Simulation summary

Cd3Zn2STe4 (space group R3m) / DFT-PBEsol / formation enthalpy: -0.38 eV atom⁻¹
C18H22P2O4 (space group P-1) / SevenNet-0+D3(BJ) (machine-learned potential) / formation enthalpy: -0.27 eV atom⁻¹
AuBe5-type LuCu5 / DFT-r2SCAN / formation enthalpy: -0.19 eV atom⁻¹; vs experiment: formation enthalpy = -112.8 kJ/mol (powder, direct synthesis calorimetry)
CoRhAl (space group P3m1) / PET-OMat-S (machine-learned potential) / formation enthalpy: -0.10 eV atom⁻¹
B7N2P5 (space group I-4m2) / LAK / formation enthalpy: -0.32 eV atom⁻¹
RhCo7 (space group Fm-3m) / MACE-MPA-0 (machine-learned potential) / formation enthalpy: 0.04 eV atom⁻¹
CoAl2Si2 (space group C2/m) / MACE-MPA-0 (machine-learned potential) / formation enthalpy: -0.29 eV atom⁻¹
CdSr2MoO5 (space group Immm) / DFT (LDA) / formation enthalpy: -2.52 eV atom⁻¹
Ag9Cu (space group P4/m) / DFT-r2SCAN / formation enthalpy: 0.04 eV atom⁻¹
In7P5As2 (space group I-4m2) / DFT-r2SCAN / formation enthalpy: -0.37 eV atom⁻¹
Pd5Bi (space group Cmme) / WC (remark: doubtful: it includes the strain energy of another functional's geometry) / formation enthalpy: -0.19 eV atom⁻¹
SbAlPAs (space group Cm) / SCAN+rVV10 / formation enthalpy: -0.11 eV atom⁻¹